DFT results

* rocksalt CdTe: PET-OMAD-S (machine-learned potential) Debye characteristic temperature from elastic data 185.7 K [experimental value: CdTe (F-43m): Debye temperature = 164 K (from elastic constants)]
* 3R-InAgO2, at p = 4 GPa: revPBE calculated bandgap 0.47 eV [experimental value: InAgO2 (α, delafossite, R-3m) at ambient pressure: band gap = 1.9 eV]
* Zn2SSe (space group P-4m2), -3% biaxial strain in the (001) plane: DFT (PBEsol) bulk modulus B 81 GPa
* vacancy-ordered double perovskite Rb2PtCl6 (space group Fm-3m), on the lattice of Cs2PtCl6: WC+SOC calculated bandgap 1.79 eV
* Li2O (space group Fm-3m, No. 225), at p = 4 GPa: HSE06 hybrid DFT calculated bandgap 6.70 eV [experimental value: Li2O (Fm-3m) at ambient pressure: optical gap = 6.6 eV (optical absorption)]
* Pd2HfSi2 (space group I4/mmm, No. 139): WC mean density of states in a window of roughly ±0.2 eV centred on EF 0.489 states/eV per atom
* InScN2 (space group P4/mmm, No. 123): DFT (PBEsol) formation energy per atom -0.91 eV atom⁻¹
* AlBP2 (space group P-4m2, No. 115), at p = 5 GPa: PBE+D3(BJ) mh* (harmonic average over directions) 0.320 mₑ